Compound & Symmetry & Case & Functional & Remark & Formation energy per atom [eV/atom] & experiment \\
\hline
PtLaGe$_{2}$ & Cmcm & - & HSE06 & - & -1.1 & - \\
WMoSn$_{2}$O$_{8}$ & Imm2 & 1 + 1 superlattice & WC & doubtful: it includes the strain energy of another functional's geometry & -1.7 & - \\
YSi$_{3}$ & Cmcm & - & r²SCAN+SOC & - & -0.3 & - \\
Co$_{4}$NbMn & F$\bar{4}$3m & 1 + 1 superlattice & SCAN & doubtful: it includes the strain energy of another functional's geometry & -0.2 & - \\
ordered ZrTaSe0.5S0.5Te3 & P3m1, trigonal & (1+1) SL & LDA & doubtful: it includes the strain energy of another functional's geometry & -0.7 & - \\
In$_{4}$AuSb & R$\bar{3}$m & - & PBEsol & - & -0.1 & - \\
Y$_{2}$SrH$_{8}$ & P4/mmm & - & rSCAN & doubtful: it includes the strain energy of another functional's geometry & -0.5 & - \\
NiAu$_{2}$Li$_{2}$ & P4/mmm & 1 + 1 superlattice & BEEF-vdW & doubtful: it includes the strain energy of another functional's geometry & -0.2 & - \\
Ir$_{3}$Ge$_{2}$ & P$\bar{3}$m1 & - & r2SCAN & - & -0.2 & - \\
Ru$_{2}$Ti & Cmmm & - & optB88-vdW & doubtful: it includes the strain energy of another functional's geometry & -0.3 & - \\
Sc$_{4}$As$_{2}$BiSb & R$\bar{3}$m & 2 + 2 superlattice & PBEsol & - & -1.1 & - \\
Au$_{8}$PdAgSr$_{2}$ & P$\bar{6}$m2 & 1 + 1 superlattice & PET-MAD-S 1.6 (machine-learned potential) & - & -0.5 & - \\
PdZrHfMg & P4mm & - & HSE06 & doubtful: it includes the strain energy of another functional's geometry & -0.5 & - \\
Hf2Zr2FeCoNi2 & Amm2 & 2 + 2 superlattice & r²SCAN+rVV10 & - & -0.3 & - \\
Nb$_{3}$Ti$_{3}$Si$_{2}$ & Pmm2 & 1 + 1 superlattice & PET-MAD-S 1.6 (machine-learned potential) & - & -0.3 & - \\
B2 PdCu & Pm-3m & - & r2SCAN & - & -0.1 & formation enthalpy = -25.3 kJ/mol \\
ordered RhAl$_{0.5}$In$_{0.5}$ & Fm$\bar{3}$m & 1 + 1 superlattice & OFR2 & - & -0.7 & - \\
Al$_{5}$Cu & P4/mmm & - & HSE06 & doubtful: it includes the strain energy of another functional's geometry & 0.0 & - \\
Mo$_{2}$V & P$\bar{3}$m1 & - & SevenNet-0 (machine-learned potential) & - & -0.1 & - \\
ordered Ta$_{0.5}$Nb$_{0.5}$N & Pmma & 1 + 1 superlattice & HSE06 & - & -1.2 & - \\
PdRhLaSbAs & P4/nmm & - & vdW-DF-C09 & doubtful: it includes the strain energy of another functional's geometry & -0.9 & - \\
NiC & Cmcm & - & PET-OMat-S (machine-learned potential) & - & 0.6 & - \\
Ag2SnAsSe2S2 & P1 & 2 + 2 superlattice & r2SCAN & - & -0.2 & - \\
ordered GaTe$_{0.5}$Se$_{0.5}$ & - & nanosheet & rev-vdW-DF2 & - & -0.4 & - \\